{"compound": "bismuth oxysulfide", "space_group": "#58", "system": "silver interstitial (Ag_i)", "method": "r2SCAN, against HSE06's band edges", "energy separation between the deepest defect level and the nearest band edge [eV]": 0.17}
{"compound": "Ag2Ca (011)", "space_group": "#74", "method": "BEEF-vdW, on RPBE's structures", "remark": "relaxed again to a volume 8% larger than its try's", "ΔE_ads of O* (DFT, BEEF-vdW) [eV]": -1.20, "E_ads of OOH (BEEF-vdW) [eV]": 1.43, "BEEF-vdW adsorption energy difference E_ads(O) − E_ads(OOH) [eV]": -2.63}
{"compound": "PbAu3Pd4", "space_group": "#139", "method": "DFT (r2SCAN)", "magnetic moment [μ_B/atom]": 0.00}
{"compound": "PdSc2 (111)", "space_group": "#227", "method": "RPBE", "ΔE_O (RPBE) [eV]": -3.56, "E_ads of CO (RPBE) [eV]": -2.46, "O adsorption energy minus CO adsorption energy (RPBE) [eV]": -1.098}
{"compound": "Tm6CoBi2", "space_group": "P-62m", "method": "DFT (r2SCAN)", "minimum anti-site pair energy [eV]": 1.80}
{"compound": "Cs8Cu16V7WSe32", "space_group": "P1", "method": "r2SCAN+rVV10", "volume [Å3/atom]": 25.9}
{"compound": "Heusler FeRu2Si", "method": "DFT (r2SCAN)", "E_form [eV atom⁻¹]": -0.45}
{"compound": "BiO2", "space_group": "C2/c", "experiment": "volume 13.98 Å³/atom (diffraction)", "method": "HSE06+D3", "volume [Å3/atom]": 13.6}